Calculated properties

Compound  Space group  Functional  Theoretical energy band gap [eV]  observed
Tl3In2I5  C2/m  r2SCAN+rVV10  1.7  -
TiNi4S4  I-42m  hybrid DFT (HSE06)  1.1  -
MnSb2O4  P42/mbc  hybrid DFT (HSE06)  2.7  band gap = 2.65 eV (optical band gap)
SnTiSe3  Pnma  hybrid DFT (HSE06)  0.6  -
Sc2Sr3O5Te  P4/mmm  hybrid DFT (HSE06)  3.2  -
tetragonal LaOF  P4/nmm  hybrid DFT (HSE06)  6.4  -
FrO8  Immm  hybrid DFT (HSE06)  1.0  -
K2Cd2Te2Se  C2/m  hybrid DFT (HSE06)  2.3  -
Y4PtSn8  Pmm2  DFT (r2SCAN)  0.0  -
RbH2AsO3Se  Cm  hybrid DFT (HSE06)  4.1  -
LaHSe  P6_3/mmc  hybrid DFT (HSE06)  2.9  -
BaNb3Te3  P21/m  hybrid DFT (HSE06)  0.0  -
AmTl3S3  P2_1/m  hybrid DFT (HSE06)  1.4  -
CoLi6OF6  C2/m  hybrid DFT (HSE06)  3.9  -
GaICl6  P2_1  hybrid DFT (HSE06)  3.4  -
SnLa4As2Se  P2/m  hybrid DFT (HSE06)  0.0  -
CdCu2SiSeS3  Cm  hybrid DFT (HSE06)  2.1  -
CuLa2KSe4  Cmcm  r2SCAN+rVV10  1.2  -
AgGeSbO5  C2/c  hybrid DFT (HSE06)  2.1  -
Al3Pt4Sc  R-3m  DFT (r2SCAN)  0.0  -
C8H8CuN4NaO2Se4  P2_1/c  r2SCAN+rVV10  0.6  -
C26H20Mn2N4O12P2  P-1  hybrid DFT (HSE06)  2.9  -
Ga2InAg4  P1  DFT (r2SCAN)  0.0  -
perovskite strontium cerate  -  hybrid DFT (HSE06)  4.2  -